Computed values

Pt1 S6 Ta1 V1, 2D slab
functional: HSE06
remark: doubtful: this k-mesh is coarse for a metal
workfunction: 5.7 eV

orthorhombic B2 Co1 Fe2 Ni1 [Fmm2, orthorhombic]
functional: PBE
net magnetization: 0.7 μB/atom

Pb2TiSnO6 [P4/mmm], at 5 GPa
functional: PBEsol
atomic volume: 12 Å^3/atom

cubic zirconium(IV) nitride [Fd-3m, cubic]
functional: PBEsol
G_Hill: 84.21 GPa
Young's modulus E in the Hill approximation: 223.7 GPa
single-crystal elastic constant C11: 298.4 GPa
single-crystal elastic constant C44: 104.3 GPa
polycrystalline transverse sound velocity: 3.799 km/s
experiment: Zr3N4 (Pnma): Young's modulus = 171.5 GPa (film, mean of five paired hardness and modulus readings)

monoclinic O4 Si1 Sn1 [P2, monoclinic]
functional: PBE+D3(BJ)
hole effective mass (harmonic mean over directions): 6.468 mₑ

trigonal Ag2 Br1 Cl1 [P3m1, trigonal]
functional: optB88-vdW
remark: without LO-TO splitting
highest-frequency Γ mode without LO–TO splitting: 179 cm-1

tetragonal Ba2 Hg1 Mn1 S4 [P4/mmm, tetragonal], +3% shear deformation between [100] and [001]
functional: HSE06
net magnetization: 0.6 μB/atom

hexagonal Bi1 Co4 In1 [P-6m2, hexagonal], at 3 GPa
functional: SCAN
calculated electronic band gap: 0.0 eV

hexagonal N3 Nb1 V2 [P-6, hexagonal], +2.25% biaxial strain in (0001), no Poisson relaxation
functional: r2SCAN
average distance from each atom to its closest neighbor: 1.989 Å
shortest Nb nearest-neighbour distance: 2.164 Å
longest Nb bond length in the first coordination shell: 2.164 Å

hexagonal silica [P6_222, hexagonal]
functional: LDA
remark: doubtful
hole effective mass (harmonic mean over directions): 2.347 mₑ

tetragonal calcium titanate [I4/mcm, tetragonal]
functional: PBEsol
atomic volume: 11 Å^3/atom
experiment: volume = 11.76 Å³/atom (298 K, diffraction)

monoclinic tantalum pentoxide [Cm, monoclinic], +0.75% shear deformation between [001] and [010]
functional: LAK
hole effective mass (harmonic mean over directions): 2.310 mₑ

hexagonal Mo1 N3 Ta2 [P-6, hexagonal]
functional: MACE-MPA-0 (machine-learned potential)
bulk modulus B: 292 GPa

trigonal Cu2 O4 Sn1 Zn1 [P-3m1, trigonal], -2.4% (0001) biaxial strain
functional: PBE
calculated electronic band gap: 0.0 eV

rhombohedral Al1 In3 O6 [R3, rhombohedral], -1.6% (11-20) biaxial strain
functional: PBE
atomic volume: 12 Å^3/atom

zircon lutetium orthovanadate, +4.5% strain along [001], no Poisson relaxation
functional: HSEsol
calculated min. direct gap: 4.197 eV
experiment: unstrained LuVO4 (I41/amd): band gap = 3.8 eV (single crystal)

SrGe2 [P-3m1]
functional: PBEsol
atomic volume: 25 Å^3/atom
experiment: volume = 25.11 Å³/atom (diffraction)

tetragonal Mg1 O6 Sn5 [P4mm, tetragonal]
functional: revPBE+D3
remark: doubtful: it includes the strain energy of another functional's geometry
heat of formation: -1.3 eV atom⁻¹

tetragonal Co1 La2 O4 [I4/mmm, tetragonal], -1% (001) biaxial strain
functional: PBEsol
unit-cell parameter a: 3.729 Å
unit-cell parameter c: 12.77 Å
ρ: 7.493 g/cm^3
average distance from each atom to its closest neighbor: 2.123 Å
shortest Co nearest-neighbour distance: 1.865 Å
longest Co bond length in the first coordination shell: 1.865 Å

trigonal Cd2 S1 Te1 [P3m1, trigonal], ε_[11-20] = +0.5%, uniaxial
functional: AM05
remark: doubtful: the gap is so narrow that the bands may be crossed or inverted
calculated min. direct gap: 0.037 eV

tetragonal Hf2 O8 Ti1 Zr1 [I-42m, tetragonal]
functional: GW (G0W0 from PBE)
calculated electronic band gap: 5.3 eV

orthorhombic Nb1 P2 Ta1 [Imm2, orthorhombic], +1.2% (010) biaxial strain
functional: PBE
atomic volume: 16 Å^3/atom

hexagonal C2 Hf1 Si1 [P6_3mc, hexagonal]
functional: GW (G0W0 from PBEsol)
calculated min. direct gap: 1.505 eV

ScInN2 [P4/mmm]
functional: r2SCAN
electron band mass: 0.13 mₑ

SnGeSi5C5 [Cm], +1% biaxial strain in the (001) plane
functional: r2SCAN
calculated electronic band gap: 0.0 eV

delafossite copper indium oxide, +1% (10-10) biaxial strain
functional: PBEsol
remark: without LO-TO splitting
highest-frequency Γ mode without LO–TO splitting: 639 cm-1
experiment: unstrained CuInO2 (3-layer polytype, R-3m): highest zone-centre phonon = 678 cm⁻¹ (powder, Raman)

tetragonal La1 Li1 O6 Ru2 [P4/mmm, tetragonal], at 5 GPa
functional: PBE
electronic density of states near the Fermi level (within about 0.2 eV): 0.686 states/eV per atom

orthorhombic Mo1 Se4 W1 [Pmma, orthorhombic]
functional: GW (G0W0 from PBE)
calculated min. direct gap: 1.419 eV
experiment: Mo1 Se4 W1 (alloy, P63/mmc): smallest direct gap = 1.56 eV (optical absorption at room temperature)

monoclinic Ag1 In1 O1 [C2/m, monoclinic]
functional: LDA
remark: doubtful: it includes the strain energy of another functional's geometry
heat of formation: -0.5 eV atom⁻¹

tetragonal trimanganese silicide [I4/mmm, tetragonal], lattice parameters set to Mn3Ga values
functional: LDA
electronic density of states near the Fermi level (within about 0.2 eV): 0.740 states/eV per atom
Fermi-surface average of v_F: 2.416 10⁵ m/s
spin polarization near the Fermi level: -39.26 %
largest single-site spin moment (m_max): 2.349 Bohr magnetons
experiment: unstrained Mn3Si (D0_3, Fm-3m): ordered moment = 0.19 μB (for Mn, 4.2 K, B/D sites)

rhombohedral Ga1 In2 O6 Sc1 [R-3, rhombohedral], ordered, space group R-3, 100% unlike pairs
functional: PBE
atomic volume: 12 Å^3/atom

orthorhombic niobium pentoxide [Pmmn, orthorhombic]
functional: r²SCAN+rVV10
calculated min. direct gap: 3.415 eV
experiment: Nb2O5 (orthorhombic, Pbam): band gap = 3.5 eV